When scandium (space group R-3m) is calculated with GGA-PBEsol, the D(E) averaged from about 0.2 eV below to about 0.2 eV above E_F is 1.847 states/eV per atom, the avg. Fermi velocity v_F is 2.079 10⁵ m/s and the energy with respect to the hexagonal close-packed structure is 12.06 meV per atom.
When Al4S2SeTe (space group P3m1) is calculated with PBE+D3(BJ) (remark: doubtful), the average high-frequency dielectric constant is 6.929.
We ran rev-vdW-DF2 on FeTaS4 (space group P-6m2) (+4.5% biaxial strain in the (0001) plane, other dimensions held) and found that its D(E) averaged from about 0.2 eV below to about 0.2 eV above E_F is 0.725 states/eV per atom, its spin polarization around the Fermi energy is -21.64 %, its maximum local spin moment is 1.702 μB, its elastic strain energy is 43.57 meV per atom and its half-trace of the in-plane stress tensor (compression negative) is 7.925 GPa.
We ran r²SCAN+D3(BJ) on antimony trisulfide (space group C2/m) and found that its computed minimum direct band gap is 1.134 eV. Experimentally, Sb2S3 (Pnma) has a smallest direct gap of 1.72 eV (single crystal, optical absorption).
We ran PET-OMat-S (machine-learned potential) on GePd3Si2Ti3 (space group P-62m) and found that its arithmetic mean of the Voigt and Reuss shear moduli is 60.57 GPa, its VRH-averaged elastic modulus E is 160.8 GPa, its elastic constant C11 is 225.9 GPa, its elastic constant C12 is 111.8 GPa, its elastic constant C13 is 130.7 GPa and its elastic constant C33 is 196.1 GPa.
When the zirconium titanium nitride ZrTi5N6 (space group C2/m) ((001) biaxial strain, ε = -1%) is calculated with GGA-PBE, the average volume per atom is 9.9 Å^3/atom.
When CoCu2Sn intermetallic (space group P4mm) is calculated with GGA-PBEsol, the E_form is 0.13 eV/atom.
We ran DFT-LDA on ordered Zr0.5Ti0.5O2 (space group I-4m2) and found that its hole effective mass m_h* harmonically averaged over directions is 2.543 m0.
We ran PET-MAD-S 1.6 (machine-learned potential) on the cesium lithium gallium iodide Cs2LiGaI6 (space group P4/mmm) and found that its elastic constant C44 is 6.14 GPa.
When the gallium scandium oxide GaSc3O6 (space group R3) (+2% biaxial (0001) strain at constant perpendicular cell length) is calculated with GGA-PBEsol, the hole effective mass m_h* harmonically averaged over directions is 1.199 m0, the elastic strain energy is 12.25 meV per atom and the half-trace of the in-plane stress tensor (compression negative) is 9.046 GPa.
We ran SCAN on the cesium thallium bromide CsTlBr2 (space group P-3m1) and found that its lowest zone-center optical phonon frequency (negative if imaginary) is 27.97 cm⁻¹.
We ran DFT-LDA on the indium manganese oxide InMnO3 (space group P6_3/mmc) (-2.4% biaxial (0001) strain at constant perpendicular cell length) (remark: not the ground state) and found that its D(E) averaged from about 0.2 eV below to about 0.2 eV above E_F is 0.143 states/eV per atom, its spin polarization around the Fermi energy is -15.69 % and its maximum local spin moment is 3.549 μB. Experimentally, unstrained InMnO3 (hexagonal manganite, P63cm) has an ordered moment of 3.25 μB (for Mn, 1.5 K, neutron powder diffraction).
When Mg3H4O5 (space group P-3m1) is calculated with r²SCAN+D3(BJ), the electron effective mass m* is 0.45 m0.
We ran GGA-PBE on germanium dioxide (space group C2/c) (+1.6% biaxial (001) strain at constant perpendicular cell length) (remark: doubtful) and found that its hole effective mass m_h* harmonically averaged over directions is 7.518 m0.
We ran MACE-MPA-0 (machine-learned potential) on the copper magnesium oxide CuMgO2 (space group P-6m2) and found that its lowest zone-center optical phonon frequency (negative if imaginary) is 172.1 cm⁻¹.
We ran GGA-PBEsol on the sodium manganese oxide Na5MnO5 (space group C2/c) (ferromagnetically ordered) and found that its a-axis lattice constant is 6.112 angstrom, its lattice constant b is 10.04 angstrom, its lattice constant c is 9.723 angstrom, its ρ is 2.914 g/cm³, its mean nearest-neighbour distance is 1.997 angstrom and its β angle of the conventional unit cell is 107.4 deg.